First-principles data

At the r2SCAN level, VCr₂ (P2₁/m, no. 11) (using the VMo₂ cell parameters) shows a calculated bandgap of 0.00 eV.
At the HSE06 level, Au₂HgSiS₂Se₂ (Fmm2, no. 42) shows a calculated bandgap of 0.45 eV.
At the N12 level, Hg2Zn3S2Te3 (R3m) (+3% uniaxial strain along [1-100], other dimensions held) shows a calculated bandgap of 0.00 eV.
According to HSE06, Sr₂Ga₂Bi (Cmmm, no. 65) (using the Sr₂Sn₂Bi cell parameters) has a calculated bandgap of 0.00 eV.
According to PBEsol, HfNb2Si2C5 (R3m) (-4.5% biaxial strain in the (0001) plane) has a calculated bandgap of 0.00 eV.
According to DD-r2SCANH, HgI (I4/mmm) (-2% biaxial strain in the (001) plane) has a calculated bandgap of 2.39 eV. In experiments on HgI (I4/mmm), the band gap is 2.37 eV (at 300 K, by optical absorption, on a single crystal).
At the PBEsol level, La₂Cu₂AlInGa₄ (Pmm2, no. 25) ((100)-plane biaxial strain: +1.5%, cell clamped out of plane) shows a calculated bandgap of 0.00 eV.
According to evGW0@r2SCAN, HgCl₂ (Pnma, no. 62) has a calculated bandgap of 5.78 eV. Measurements on HgCl2 (Pnma) find a band gap of 4.4 eV.
According to PBEsol, CaMgZnSi₂ (I4̄m2, no. 119) (using the CaAgZnSi₂ cell parameters) has a calculated bandgap of 0.00 eV.
According to WC, Ni₅GaSi (P4/mmm, no. 123) has a calculated bandgap of 0.00 eV.
According to DSH, C7H6Cl4N2O2 (Cc) has a calculated bandgap of 5.73 eV.
According to PBEsol+SOC, Mg₆FeS₆O₂ (I4/mmm, no. 139) (remark: doubtful: the gap is so narrow that the bands may be crossed or inverted) has a calculated bandgap of 0.09 eV.
At the BEEF-vdW level, Hf₃TiS₈ (R3̄m, no. 166) shows a calculated bandgap of 0.78 eV.
According to r2SCAN+rVV10, As2Ga2S3Te3 (R3m) (+0.5% biaxial strain in the (0001) plane) has a calculated bandgap of 0.00 eV.
According to LDA, K₂PbCd₂Te₄ (C2/m, no. 12) ([100] axis strained uniaxially by +2%) has a calculated bandgap of 0.94 eV.
At the vdW-DF2 level, Ti₂TlN (R3m, no. 160) shows a calculated bandgap of 0.00 eV.
According to HSE06, Ru₃Ga₂B₂ (Cmmm, no. 65) ([001] axis strained uniaxially by +1.2%) has a calculated bandgap of 0.00 eV.
According to r2SCAN, Ba₂FePtN (P4/mmm, no. 123) (at 4 gigapascals) has a calculated bandgap of 0.00 eV.
According to B3PW91, GaAlBAs₂P (P1, no. 1) (P1-type order, 56% pairs of dissimilar atoms) has a calculated bandgap of 1.76 eV.
According to vdW-DF2, InGa₅PSb₅ (P3m1, no. 156) has a calculated bandgap of 0.00 eV.
According to HSE06, Mg3NiAu2 (P4/mmm) has a calculated bandgap of 0.00 eV.
According to LDA (VWN), Ba₃ZnP₂O (P4/mmm, no. 123) has a calculated bandgap of 0.36 eV.
According to HSE06, orthorhombic Cr₂B ([100] axis strained uniaxially by +4.5%) has a calculated bandgap of 0.00 eV. In experiments on unstrained Cr2B (Fddd), the band gap is 0 eV (a metal, no gap).
According to EV93, Ag₂Sb₂MnSe₆ (C2, no. 5) (C2-type order, 67% pairs of dissimilar atoms) has a calculated bandgap of 0.00 eV.